First-principles data

TiSiC2 (P3m1) (+2% biaxial strain in the (0001) plane) was studied in r²SCAN, where its strain energy equals 8.925 meV/atom and its ⟨σ∥⟩ (tension positive) equals 6.308 GPa.
ZrTi3O8 (P-4m2) (at 4 GPa) was studied in GFN1-xTB (tight binding), where its electron effective mass m* equals 1.12 m₀.
TlCsBrF2 (Imm2, orthorhombic) (under uniaxial strain of -1% in the [001] direction) was studied in GGA-PBE, where its first-shell F bond distance (max.) equals 2.246 Å and its average transverse strain equals 0.303 %.
NaNCO (R3m, rhombohedral) (under uniaxial strain of +0.8% in the [0001] direction) was studied in PET-OMat-S (machine-learned potential), where its volume per atom equals 15 Å³ per atom. Experimentally, unstrained NaNCO (R3m) has a volume of 13.93 Å³/atom (diffraction).
Within PBE+U, a 2D sheet of Cr4S3OBr4 (remark: doubtful) is found to have an ionization energy of 6.4 eV.
Within rVV10, AgGaSSe (P-6m2) is found to have a ΔHf of -0.1 eV atom⁻¹.
Within GGA-PBEsol, CrAgTe2 (R3m, rhombohedral) is found to have a volumetric mass density of 6.899 g cm⁻³, an average nearest-neighbour interatomic distance of 2.695 Å, an a-axis lattice constant of 4.037 Å, a c lattice constant of 21.24 Å and an average distance from the Te site to its first coordination shell of 2.748 Å.
Within GGA-PBE, KSbSe2 (P2/c, monoclinic) (under uniaxial strain of +4.5% in the [001] direction) is found to have an a-axis lattice constant of 6.701 Å, a cell length b of 6.599 Å, a c lattice constant of 14.14 Å, a volumetric mass density of 3.746 g cm⁻³, an average nearest-neighbour interatomic distance of 2.773 Å and a shortest Sb–X distance (X in the first shell) of 2.610 Å.
PbHfO2S (P4/mmm) was studied in r²SCAN, where its volume per atom equals 17 Å³ per atom.
Mn3AlAuO8 (Cm, monoclinic) was studied in SevenNet-0 (machine-learned potential) (remark: doubtful: it relaxed to a cell whose proportions differ from the given one's by over 8%), where its bulk modulus K equals 90 GPa.
Within r²SCAN, Cs2TeCl3I3 (R3m, rhombohedral) is found to have a calculated Eg^dir of 2.356 eV.
Within SevenNet-l3i5 (machine-learned potential), epsilon-NbN (initial symmetry P63/mmc, configuration 1) is found to have a ΔHf of -0.9 eV atom⁻¹. Measurements on NbN (hexagonal) find a formation enthalpy of -55.9 kcal/mol (298 K).
AlScN2 (C2/m, monoclinic) (shear strain of +3% between the [010] and [100] directions) was studied in LDA, where its harmonic mean of the directional hole effective masses equals 0.415 m₀, its strain energy equals 4.125 meV/atom and its shear stress σs equals 4.581 GPa.
Within CHGNet 0.3.0 (machine-learned potential), Ti2ZrHfO8 (C222, orthorhombic) is found to have a volume per atom of 13 Å³ per atom.
Within GGA-PBEsol, HfZrCN (P4/mmm) is found to have an a-axis lattice constant of 3.241 Å, a c lattice constant of 4.578 Å, a volumetric mass density of 10.21 g cm⁻³ and an average nearest-neighbour interatomic distance of 2.289 Å.
FeCo2Ni (Cmmm) (-1.5% biaxial strain in the (001) plane) was studied in GGA-PBEsol, where its near-Fermi-level density of states (DOS, window half-width ≈ 0.2 eV) equals 0.937 states/eV per atom, its mean Fermi velocity ⟨vF⟩ equals 2.913 10⁵ m/s, its electron spin polarization in an energy window around EF equals -68.05 % and its highest spin magnetic moment among all atomic sites equals 2.580 Bohr magnetons.
Within PET-OMat-S (machine-learned potential), BaSe3 (P-421m) (+1.5% uniaxial strain along [100]) is found to have a volume per atom of 30 Å³ per atom. Experimentally, unstrained BaSe3 (P-421m) has a volume of 28.15 Å³/atom (diffraction).
InGa3AlSb5 (Imm2) (-2.4% biaxial strain in the (001) plane) was studied in MACE-MPA-0 (machine-learned potential), where its strain energy equals 7.117 meV/atom and its ⟨σ∥⟩ (tension positive) equals -1.554 GPa.
SiGe (P-3m1, trigonal) was studied in PET-MAD-S 1.6 (machine-learned potential), where its ΔHf equals 0.0 eV atom⁻¹.
Within GGA-PBEsol, SiO2 (P6222) (+2.4% biaxial strain in the (0001) plane, other dimensions held) is found to have an average nearest-neighbour interatomic distance of 1.634 Å, a shortest O–X distance (X in the first shell) of 1.634 Å and a first-shell O bond distance (max.) of 1.634 Å.
Within GGA-PBE, Zn5S3Se2 (Cm, monoclinic) (under uniaxial strain of +2% in the [001] direction) is found to have a volume per atom of 22 Å³ per atom.
Ga2S3 (R-3c) was studied in r²SCAN, where its calculated Eg^dir equals 0.942 eV. In experiments on Ga2S3 (Cc), the band gap is 3.2 eV.
Au4LaNaO8 (I-4, tetragonal) was studied in HSE06@PBE, where its calculated Eg^dir equals 3.270 eV.
Ti3SnO8 (C2/m) (+1.2% biaxial strain in the (001) plane) was studied in r²SCAN, where its calculated Eg^dir equals 2.149 eV.